{"compound": "ReWSSe3", "space_group": "Pmn21", "method": "SCAN", "average DOS within approximately ±0.4 eV of the Fermi level [states/eV per atom]": 0.355}
{"compound": "ThMgIBr5", "space_group": "Cm", "method": "r2SCAN+rVV10", "remark": "doubtful", "me* [mₑ]": 4.42}
{"compound": "TaHfMg2N4", "space_group": "P2/m", "method": "SevenNet-0 (machine-learned potential)", "mean atomic volume [A^3/atom]": 11.0}
{"compound": "VRuIr2O8", "space_group": "Immm", "method": "r²SCAN", "density [g/cm3]": 8.834, "average nearest-neighbor distance ⟨dNN⟩ [angstrom]": 1.939, "a-axis lattice constant [angstrom]": 6.184, "b-axis lattice constant [angstrom]": 6.346, "c lattice constant [angstrom]": 6.365, "Ru–neighbour distance averaged over the 6 closest atoms [angstrom]": 1.978}
{"compound": "Ga2SbS4", "space_group": "I4/m", "system": "under biaxial strain of +0.8% in the (001) plane", "method": "GGA-PBEsol", "E_strain [meV atom⁻¹]": 0.544, "average in-plane stress (σxx + σyy)/2 (tensile > 0) [GPa]": 0.376}
{"compound": "ordered AlP0.5As0.5", "space_group": "R-3m", "method": "GGA-PBEsol", "average DOS within approximately ±0.2 eV of the Fermi level [states/eV per atom]": 0.315, "isotropic shear modulus μ (Hill approximation) [GPa]": 50.52, "Hill-averaged Young's modulus [GPa]": 129.3, "elastic stiffness constant C11 [GPa]": 163.4, "elastic stiffness constant C12 [GPa]": 61.63, "elastic stiffness constant C13 [GPa]": 71.14}
{"compound": "CsCl-type cobalt monosilicide", "system": "+0.5% axial strain in the [001] direction", "method": "HSE", "net magnetic moment μ [μB/atom]": 0.47}
{"compound": "BiHfMg", "space_group": "P4/nmm", "method": "r²SCAN", "remark": "without LO-TO splitting", "highest optical phonon frequency at Γ [cm-1]": 228}
{"compound": "B3As2Sb", "space_group": "I-4m2", "system": "under biaxial strain of -2% in the (001) plane", "method": "GGA-PBEsol", "calculated bandgap [eV]": 0.57}
{"compound": "GaIn2Lu2N5", "space_group": "R-3m", "method": "TASK", "harmonic mean of the directional hole effective masses [mₑ]": 0.685}
{"compound": "AgMgLa", "space_group": "I4/mmm", "method": "HSEsol", "calculated bandgap [eV]": 0.00}
{"compound": "Gd2B", "space_group": "R-3m", "method": "PET-OMat-S (machine-learned potential)", "elastic stiffness constant C44 [GPa]": 6.25, "ν_VRH": 0.350, "longitudinal sound velocity vl (polycrystalline) [km s⁻¹]": 2.691, "transverse sound velocity vt of the polycrystalline aggregate [km s⁻¹]": 1.294, "Debye temperature ΘD from the average sound velocity [K]": 146.1}
{"compound": "Au2TaScCa", "space_group": "I-4m2", "method": "GGA-PBEsol", "ΔHf [eV per atom]": -0.17}
{"compound": "lithium indium oxide", "space_group": "P3m1", "method": "r²SCAN", "calculated bandgap [eV]": 3.00, "experiment": "LiInO2 (tetragonal, I41/amd): band gap 4.0 eV (powder, UV-vis diffuse reflectance)"}
{"compound": "PbPtF6", "space_group": "R-3", "system": "using the PdPbF6 cell parameters", "method": "HSE", "calculated bandgap [eV]": 4.17}
{"compound": "GaZnMg2Sr", "space_group": "I4mm", "method": "r²SCAN", "mean atomic volume [A^3/atom]": 24.1}
{"compound": "V3Ni2", "space_group": "I4/mmm", "system": "+1% uniaxial strain along [001]", "method": "BLYP", "mean atomic volume [A^3/atom]": 12.8}
{"compound": "ordered ZnSe0.5S0.5", "space_group": "P-4m2", "system": "3/3 superlattice", "method": "GGA-PBEsol", "mean atomic volume [A^3/atom]": 20.7}
{"compound": "IrPdGeSi", "space_group": "Cmmm", "method": "HSE", "mean atomic volume [A^3/atom]": 14.7}
{"compound": "Mo2Ti2N3", "space_group": "C2/m", "method": "MACE-MPA-0 (machine-learned potential)", "isotropic shear modulus μ (Hill approximation) [GPa]": 97.58, "Hill-averaged Young's modulus [GPa]": 258.4, "ν_VRH": 0.324, "longitudinal sound velocity vl (polycrystalline) [km s⁻¹]": 7.170, "transverse sound velocity vt of the polycrystalline aggregate [km s⁻¹]": 3.657, "Debye temperature ΘD from the average sound velocity [K]": 553.3}
{"compound": "Sr6S5Se", "space_group": "C2/m", "system": "+2.25% equibiaxial strain in (001), other strain components zero", "method": "DSH", "calculated bandgap [eV]": 4.29}
{"compound": "AuRb2CsC4N4", "space_group": "Cc", "method": "r²SCAN", "ω_max(Γ) of the simulation cell [cm-1]": 2140, "excess enthalpy over a mechanical mixture of R3c Cs3AuC4N4 and R3c Rb3AuC4N4 [meV atom⁻¹]": 1.429}
{"compound": "ordered Sn0.8Ge0.2Te", "space_group": "I4", "method": "r2SCAN+rVV10", "calculated bandgap [eV]": 0.60}
{"compound": "Cr4MnMgSe8", "space_group": "F-43m", "method": "r²SCAN", "ΔHf [eV per atom]": -0.97}